formula & space group & functional & result & experiment \\
\hline
ZrSe3 & P21/m & MS2 & cell volume per atom 24.7 Å³ per atom & volume = 23.74 Å³/atom (diffraction) \\
schafarzikite (FeSb2O4) & - & r2SCAN meta-GGA & atomisation energy per atom 4.40 eV atom⁻¹ & - \\